[PBEsol] manganese sulfide in R-3m, No. 166: largest atomic spin magnetic moment = 4.038 μB; vs experimental value: MnS (α, Fm-3m): ordered moment = 5 μB (for Mn, low temperature, neutron diffraction)
[HSE06@PBE] thallium bromide in F-43m, No. 216, in the unit cell of TlCl: theoretical E_g (direct) = 3.534 eV; vs experimental value: unstrained TlBr (CsCl structure, Pm-3m): smallest direct gap = 3.02 eV (4.2 K, X6+ to X6-)
[PET-OMat-S (machine-learned potential)] CrTaN2 in R-3m, No. 166: formation energy from the elements = -0.7 eV atom⁻¹
[PBEsol] ordered Zr0.25Ti0.75O2 in P2/m, No. 10, -3% biaxial strain parallel to (010) (remark: without LO-TO splitting): highest-frequency Γ mode without LO–TO splitting = 845 cm-1
[PBEsol] NbTiAlC in P-6m2, No. 187: DOS within ~0.4 eV of E_F = 0.348 states/eV per atom, energy relative to the P-3m1 ordering = -23.85 meV per atom
[optB86b-vdW] W3Ge2Si4 in Cm, No. 8, ε_biax = +2.25% in the (100) plane, all other strains zero: theoretical band-gap energy = 0.0 eV
[PET-OMat-S (machine-learned potential)] Ca3SbN in Pm-3m: minimum optical phonon frequency ω_min at the Γ point (imaginary modes negative) = 104.2 cm-1
[LDA] CaHfCo5Ni5 in Cmm2, No. 35: formation energy from the elements = -0.1 eV atom⁻¹
[PBE] Zr3NbTi4Si8 in Pmm2, No. 25, +0.8% biaxial strain parallel to (010): distance from titanium to the furthest atom in its first coordination sphere = 3.010 Å, perpendicular strain ε_⊥ along the (010) normal = -0.787 %
[rVV10] Sn4Ge4Te9S3 in P1, No. 1 (remark: doubtful: the gap is so narrow that the bands may be inverted): harmonic mean of the directional hole effective masses = 0.666 m0
[PBEsol] fluorite-type silica: total-energy difference E − E_P43212 = 1084 meV per atom
[PBE+D3(BJ)] NiO2 in Fd-3m: K_0 = 104 GPa
[PBE+D3(BJ)] SbNbTe4 in P-6m2, No. 187, +2.4% [1-100] uniaxial strain: DOS within ~0.2 eV of E_F = 0.862 states/eV per atom, strain-induced change in total energy = 1.285 meV per atom, tension-positive uniaxial stress = 0.764 GPa
[PBE+D3] Ba2CaSnH8 in P4mm, No. 99 (remark: doubtful: it includes the strain energy of another functional's geometry): formation energy from the elements = -0.3 eV atom⁻¹
[PET-OMAD-S (machine-learned potential)] BiSbS3 in Immm, No. 71: mean atomic volume = 24 Å³/atom
[MEAM (force field)] fcc Ca in Fm-3m, at 4 GPa: mean atomic volume = 37 Å³/atom; vs experimental value: Ca (Fm-3m) at ambient pressure: volume = 43.63 Å³/atom (299 K, diffraction)
[rev-vdW-DF2] TaW5Mo2 in Pm, -2% biaxial strain in the (010) plane: DOS within ~0.2 eV of E_F = 0.450 states/eV per atom
[PBEsol] cubic SrTiO3 in Pm-3m, +3% uniaxial strain along [111]: conduction-band effective mass = 0.55 m0; vs experimental value: SrTiO3 (Pm-3m): electron mass = 1.5 mₑ (a cyclotron mass, at a low temperature, by quantum oscillations, on electron-doped single crystals)
[PBEsol] TiSiC2 in R3m, No. 160: formation energy from the elements = -0.1 eV atom⁻¹
[PET-OMAD-S+D3(BJ) (machine-learned potential)] ordered Cd0.5Zn0.5Te in R3m, No. 160: mean atomic volume = 30 Å³/atom
[PET-MAD-S 1.6 (machine-learned potential)] AgIn in P-6m2, +0.75% uniaxial strain along [11-20] (remark: without LO-TO splitting): highest-frequency Γ mode without LO–TO splitting = 144 cm-1
[BLYP] TiNiAl2 in I4/mmm, No. 139: DOS within ~0.2 eV of E_F = 1.028 states/eV per atom, Fermi velocity averaged over the Fermi surface = 2.218 10⁵ m/s, spin polarization around the Fermi energy = 18.09 %, largest atomic spin magnetic moment = 0.881 μB
[r2SCAN] ordered NbAs0.5P0.5 in Cm, No. 8: theoretical band-gap energy = 0.0 eV
[PBE] Hf6GaPb in Pm-3, No. 200: theoretical density = 12.98 g/cc, nearest-neighbor distance averaged over all atoms = 2.837 Å, lattice parameter along the a axis = 5.565 Å, mean distance d_avg of the 14 nearest atoms from the Hf site = 3.234 Å
[revPBE] Cs4BaBr6 in R-3c, No. 167, +3.6% [11-20] uniaxial strain: theoretical band-gap energy = 4.5 eV
[PBE] HfSi2N4 in Cc, No. 9, -3.6% [100] uniaxial strain: lattice parameter along the a axis = 6.044 Å, b = 9.761 Å, lattice constant c = 5.732 Å, theoretical density = 6.443 g/cc, nearest-neighbor distance averaged over all atoms = 1.758 Å, shortest Si–X distance (X in the first shell) = 1.665 Å
[PBEsol] SrCaHf2O6 in Fm-3m, No. 225: theoretical band-gap energy = 3.7 eV
[PBE] Si4CGe3 in Pm, +1.2% uniaxial strain along [001]: distance from carbon to the furthest atom in its first coordination sphere = 2.223 Å, average lateral strain = -0.175 %
[LDA] BaAl4 in I4/mmm, No. 139, +4.5% biaxial strain parallel to (001): lattice parameter along the a axis = 4.678 Å, lattice constant c = 10.76 Å, theoretical density = 3.458 g/cc, nearest-neighbor distance averaged over all atoms = 2.849 Å, shortest Ba–X distance (X in the first shell) = 3.560 Å, distance from barium to the furthest atom in its first coordination sphere = 3.565 Å; vs experimental value: unstrained BaAl4 (I4/mmm): density = 3.54 g/cm³ (X-ray density); unstrained BaAl4 (body-centred tetragonal, I4/mmm): a = 4.54, c = 11.16 Å
[PBE] FeRh2Pd in P4mm, No. 99: intraband plasma frequency ω_p (E ∥ c) = 3.848 eV, ⟨ρλ⟩ (orientational average) = 6.352 10⁻¹⁶ Ω m², in-plane ρλ product = 5.177 10⁻¹⁶ Ω m², (ρλ)_c = 11.63 10⁻¹⁶ Ω m²
[r2SCAN] In3Ga2AlSb6 in Cm, No. 8: mean distance d_avg of the 4 nearest atoms from the Sb site = 2.752 Å
[r2SCAN] KAlSTe in Pmm2, No. 25, under 4.5 GPa: distance from potassium to the furthest atom in its first coordination sphere = 3.223 Å, ΔV/V = -10.35 %